When WSi5C6 (P3m1) is calculated with PET-OMAD-S (machine-learned potential), the lowest zone-center optical phonon frequency (negative if imaginary) is 63.75 cm⁻¹. When YPd2Ge2 (I4/mmm, tetragonal) is calculated with DFT (PBEsol), the lowest zone-center optical phonon frequency (negative if imaginary) is 80.10 cm⁻¹. When Cd3HgMn2Te6 (P3m1, trigonal) is calculated with HSE06 hybrid DFT (remark: not the ground state), the lowest zone-center optical phonon frequency (negative if imaginary) is 17.86 cm⁻¹. We ran SevenNet-l3i5 (machine-learned potential) on LiCuC2 (P4/mmm, tetragonal) and found that its lowest zone-center optical phonon frequency (negative if imaginary) is 107.3 cm⁻¹. When Ba2GeSe4 (Ama2, orthorhombic) is calculated with r2SCAN meta-GGA, the lowest zone-center optical phonon frequency (negative if imaginary) is 31.34 cm⁻¹, the orientationally averaged electronic relative permittivity εr,∞ is 5.255 and the directionally averaged long-wavelength refractive index is 2.292. We ran HSE06+D3(BJ) on TlIn3H4Te4 (P1, triclinic) (remark: doubtful: the result may have an error that comes from the set-up or the analysis) and found that its lowest zone-center optical phonon frequency (negative if imaginary) is -68.17 cm⁻¹. When HfNbV2C4 (Cmmm, orthorhombic) is calculated with PET-MAD-S 1.6 (machine-learned potential), the lowest zone-center optical phonon frequency (negative if imaginary) is 23.59 cm⁻¹. Experimentally, Bi2O2Se (I4/mmm) has an electronic permittivity of 13.3 (single crystal, in the basal plane, infrared reflectivity fit). When Bi2O2Se (Immm) is calculated with r2SCAN meta-GGA, the lowest zone-center optical phonon frequency (negative if imaginary) is -65.50 cm⁻¹, the orientationally averaged electronic relative permittivity εr,∞ is 8.925 and the directionally averaged long-wavelength refractive index is 2.987. When Na2PbGeSe4 (Cm, monoclinic) (+2.25% (010) biaxial strain) is calculated with SevenNet-l3i5 (machine-learned potential), the lowest zone-center optical phonon frequency (negative if imaginary) is 36.09 cm⁻¹. We ran r2SCAN meta-GGA on TaPt (Pmma, orthorhombic) (+1% uniaxial deformation along [001]) and found that its lowest zone-center optical phonon frequency (negative if imaginary) is 55.80 cm⁻¹. We ran HSE06 hybrid DFT on BaCaMg (P4/nmm, tetragonal) and found that its lowest zone-center optical phonon frequency (negative if imaginary) is 39.91 cm⁻¹. When chalcopyrite CuBSe2 (ε_biax = +1.5% in the (001) plane, all other strains zero) is calculated with DFT (PBEsol), the lowest zone-center optical phonon frequency (negative if imaginary) is 74.37 cm⁻¹, the orientationally averaged electronic relative permittivity εr,∞ is 9.985 and the directionally averaged long-wavelength refractive index is 3.160. We ran DFT (PBEsol) on CrIr3 (Pm-3m, cubic) (ε_biax = +1.5% in the (110) plane, all other strains zero) and found that its lowest zone-center optical phonon frequency (negative if imaginary) is 113.7 cm⁻¹. We ran DFT (PBEsol) on RuZn6 (Fm-3m, cubic) and found that its lowest zone-center optical phonon frequency (negative if imaginary) is 69.49 cm⁻¹, its electron-phonon coupling parameter is 0.382 and its electronic mean free path ℓ at 300 K is 5.391 nm. We ran r2SCAN meta-GGA on Hf2FeRh (P4/mmm) and found that its lowest zone-center optical phonon frequency (negative if imaginary) is 81.91 cm⁻¹. We ran PET-OMAD-S (machine-learned potential) on Zn3Ir (I4/mmm, tetragonal) (with the lattice vectors of Zn3Al) and found that its lowest zone-center optical phonon frequency (negative if imaginary) is 90.13 cm⁻¹.